CsBi2 (Fd-3m): calculated and measured properties

Debye temperature
- calculated, PET-OMAD-S (machine-learned potential): 129.2 K
- calculated, MACE-MPA-0 (machine-learned potential): 121.1 K
- lab: 123 K (single crystal, calorimetric, low-temperature specific heat)

Lattice constant a
- calculated, PBEsol: 9.621 Å
- lab: 9.76 Å (C15 Cu2Mg type)
- lab: 9.746 Å (C15)

Band gap
- calculated, SCAN: 0.00 eV
- calculated, PBEsol+D3(BJ): 0.00 eV
- calculated, LDA: 0.00 eV
- calculated, r²SCAN+D3(BJ): 0.00 eV
- calculated, r²SCAN+D4: 0.00 eV
- calculated, revPBE: 0.00 eV
- calculated, optB88-vdW: 0.00 eV
- calculated, PBE+D3: 0.00 eV
- calculated, r²SCAN: 0.00 eV
- calculated, PBE+SOC: 0.00 eV
- calculated, PBEsol: 0.00 eV
- lab: 0 eV (a metal, no gap)